Computed values

When tetragonal FeZrSiH (P4/mmm, tetragonal) is calculated with DFT (r2SCAN), the largest atomic magnetic moment is 2.60 μB, the Js is 0.00 T, the magnitude of the spin polarization at the Fermi level is 0.0 % and the energy of the lowest non-ferromagnetic order relative to the ferromagnetic state is -16.1 meV per magnetic atom. When monoclinic CrLuF5 (C2/c, monoclinic) is calculated with r2SCAN+U+rVV10 (remark: the magnetic order is undecided), the largest atomic magnetic moment is 3.02 μB, the Js is 0.42 T and the energy of the lowest non-ferromagnetic order relative to the ferromagnetic state is 0.0 meV per magnetic atom. We ran DFT (r2SCAN) on trigonal TiCr3Te6 (P-31c, trigonal) and found that its largest atomic magnetic moment is 3.26 μB, its Js is 0.45 T, its magnitude of the spin polarization at the Fermi level is 92 % and its energy of the lowest non-ferromagnetic order relative to the ferromagnetic state is 54 meV per magnetic atom. When monoclinic Fe2Co2Mg3O8 (C2/m, monoclinic) is calculated with r2SCAN+U, the largest atomic magnetic moment is 3.96 μB, the Js is 0.00 T and the energy of the lowest non-ferromagnetic order relative to the ferromagnetic state is -5 meV per magnetic atom. We ran DFT (r2SCAN) on tetragonal AlMnCa2AsO3 (P4/nmm, tetragonal) and found that its largest atomic magnetic moment is 3.58 μB, its Js is 0.00 T and its energy of the lowest non-ferromagnetic order relative to the ferromagnetic state is -527 meV per magnetic atom. When orthorhombic NiFeMnAs (Cmcm, orthorhombic) is calculated with DFT (r2SCAN) (remark: the magnetic order is undecided), the largest atomic magnetic moment is 3.84 μB, the Js is 0.73 T, the magnitude of the spin polarization at the Fermi level is 6 % and the energy of the lowest non-ferromagnetic order relative to the ferromagnetic state is -31 meV per magnetic atom. We ran DFT (r2SCAN) on LiEu2CuSb2 (Pmmn) and found that its largest atomic magnetic moment is 6.88 μB, its Js is 1.07 T, its magnitude of the spin polarization at the Fermi level is 100 % and its energy of the lowest non-ferromagnetic order relative to the ferromagnetic state is 9 meV per magnetic atom. Experiment gives Cr2S3 (R-3) an ordered moment of 1.36 μB (β, for Cr, 4.2 K, Cr II site). When rhombohedral Cr2S3 (R-3) is calculated with DFT (PBE), the largest atomic magnetic moment is 2.45 μB, the Js is 0.00 T and the energy of the lowest non-ferromagnetic order relative to the ferromagnetic state is -72 meV per magnetic atom. When hexagonal PbGdNa (P63/mmc, hexagonal) is calculated with DFT (PBE), the largest atomic magnetic moment is 7.12 μB, the Js is 0.00 T, the magnitude of the spin polarization at the Fermi level is 0.0 % and the energy of the lowest non-ferromagnetic order relative to the ferromagnetic state is -3 meV per magnetic atom. We ran hybrid DFT (HSE06) on rhombohedral manganese fluorosilicate (R-3, rhombohedral) and found that its largest atomic magnetic moment is 4.32 μB, its Js is 0.00 T and its energy of the lowest non-ferromagnetic order relative to the ferromagnetic state is -1 meV per magnetic atom. We ran r2SCAN+rVV10 on tetragonal MnMg3Se4 (P-4m2, tetragonal) and found that its largest atomic magnetic moment is 4.26 μB, its Js is 0.00 T and its energy of the lowest non-ferromagnetic order relative to the ferromagnetic state is -75 meV per magnetic atom. We ran r2SCAN+rVV10 on EuInBS4 (Cc) and found that its largest atomic magnetic moment is 6.81 μB, its Js is 0.53 T and its energy of the lowest non-ferromagnetic order relative to the ferromagnetic state is 2 meV per magnetic atom. We ran r2SCAN+rVV10 on FeCoSi (P3m1) and found that its largest atomic magnetic moment is 2.88 μB, its Js is 1.10 T, its magnitude of the spin polarization at the Fermi level is 100 % and its energy of the lowest non-ferromagnetic order relative to the ferromagnetic state is 59 meV per magnetic atom. When monoclinic CrNaBrCl2 (Cc, monoclinic) is calculated with r2SCAN+rVV10, the largest atomic magnetic moment is 3.53 μB, the Js is 0.41 T, the magnitude of the spin polarization at the Fermi level is 100 % and the energy of the lowest non-ferromagnetic order relative to the ferromagnetic state is 30 meV per magnetic atom. When rhombohedral Fe3Mg2Ge (R-3m, rhombohedral) is calculated with DFT (PBE), the largest atomic magnetic moment is 2.02 μB, the Js is 0.00 T, the magnitude of the spin polarization at the Fermi level is 0.0 % and the energy of the lowest non-ferromagnetic order relative to the ferromagnetic state is -6 meV per magnetic atom. When orthorhombic Ni4CoCe (Cmmm, orthorhombic) is calculated with DFT (r2SCAN), the largest atomic magnetic moment is 1.70 μB, the Js is 0.32 T and the magnitude of the spin polarization at the Fermi level is 51 %. We ran r2SCAN+rVV10 on rhombohedral WVKBr6 (R3, rhombohedral) and found that its largest atomic magnetic moment is 2.60 μB and its Js is 0.00 T. Measurements on NiTlF3 (P63/mmc) find a saturation moment per atom of 0.084 μB (6H, 77 K). When 6H-NiTlF3 is calculated with DFT (r2SCAN), the largest atomic magnetic moment is 1.70 μB, the Js is 0.11 T and the energy of the lowest non-ferromagnetic order relative to the ferromagnetic state is -66 meV per magnetic atom. We ran r2SCAN+rVV10 on tetragonal USr2F8 (I4/mmm, tetragonal) and found that its largest atomic magnetic moment is 1.71 μB, its Js is 0.12 T and its energy of the lowest non-ferromagnetic order relative to the ferromagnetic state is 0.0 meV per magnetic atom. When hexagonal Co4MnLu (P63mc, hexagonal) is calculated with DFT (r2SCAN), the largest atomic magnetic moment is 3.88 μB, the Js is 1.48 T, the magnitude of the spin polarization at the Fermi level is 70 % and the energy of the lowest non-ferromagnetic order relative to the ferromagnetic state is 127 meV per magnetic atom. When Mg3SbO6 (R3) is calculated with DFT (PBE), the largest atomic magnetic moment is 0.20 μB, the Js is 0.10 T, the magnitude of the spin polarization at the Fermi level is 100 % and the energy of the lowest non-ferromagnetic order relative to the ferromagnetic state is 8 meV per magnetic atom. When EuBiSe2F (P4/nmm) is calculated with DFT (r2SCAN), the largest atomic magnetic moment is 6.61 μB, the Js is 0.65 T, the magnitude of the spin polarization at the Fermi level is 81 % and the energy of the lowest non-ferromagnetic order relative to the ferromagnetic state is 0.0 meV per magnetic atom. When CsCoO2 (Cmce) is measured, the ordered moment is 2.628 μB (for Co, 300 K, neutron powder diffraction). When CsCoO2 (I41/amd) is calculated with r2SCAN+U, the largest atomic magnetic moment is 2.70 μB, the Js is 0.00 T and the energy of the lowest non-ferromagnetic order relative to the ferromagnetic state is -381 meV per magnetic atom. When tetragonal RhGdH2 (P4/mmm, tetragonal) is calculated with DFT (r2SCAN), the largest atomic magnetic moment is 7.00 μB, the Js is 1.80 T, the magnitude of the spin polarization at the Fermi level is 21 % and the energy of the lowest non-ferromagnetic order relative to the ferromagnetic state is 11 meV per magnetic atom. We ran r2SCAN+U on tetragonal WCrF6 (I4/m, tetragonal) and found that its largest atomic magnetic moment is 2.36 μB, its Js is 0.00 T and its energy of the lowest non-ferromagnetic order relative to the ferromagnetic state is -56 meV per magnetic atom. When tetragonal FeCsSe2 (I-4m2, tetragonal) is calculated with r2SCAN+rVV10, the largest atomic magnetic moment is 3.47 μB, the Js is 0.00 T and the energy of the lowest non-ferromagnetic order relative to the ferromagnetic state is -423 meV per magnetic atom. When FeMoO3(AsO4) (R3) is calculated with DFT (r2SCAN), the largest atomic magnetic moment is 3.89 μB, the Js is 0.00 T and the energy of the lowest non-ferromagnetic order relative to the ferromagnetic state is -13 meV per magnetic atom. When Fe3Ge2Sb (P6/mmm) is calculated with DFT (r2SCAN), the largest atomic magnetic moment is 2.47 μB, the Js is 0.00 T, the magnitude of the spin polarization at the Fermi level is 0.0 % and the energy of the lowest non-ferromagnetic order relative to the ferromagnetic state is -52 meV per magnetic atom. We ran DFT (PBE) on orthorhombic EuNaAsS4 (Ama2, orthorhombic) and found that its largest atomic magnetic moment is 6.70 μB, its Js is 0.00 T and its energy of the lowest non-ferromagnetic order relative to the ferromagnetic state is -9 meV per magnetic atom. We ran DFT (PBE) on tetragonal PtPdCr2 (P4/mmm, tetragonal) and found that its largest atomic magnetic moment is 2.67 μB, its Js is 0.00 T, its magnitude of the spin polarization at the Fermi level is 0.0 % and its energy of the lowest non-ferromagnetic order relative to the ferromagnetic state is -413 meV per magnetic atom. When YMo3O6 (R3) is calculated with r2SCAN+U, the largest atomic magnetic moment is 1.77 μB, the Js is 0.28 T and the energy of the lowest non-ferromagnetic order relative to the ferromagnetic state is -97.7 meV per magnetic atom. When SrFe2Ni3 (P6/mmm) is calculated with DFT (r2SCAN), the largest atomic magnetic moment is 3.02 μB, the Js is 0.97 T, the magnitude of the spin polarization at the Fermi level is 29 % and the energy of the lowest non-ferromagnetic order relative to the ferromagnetic state is 69 meV per magnetic atom.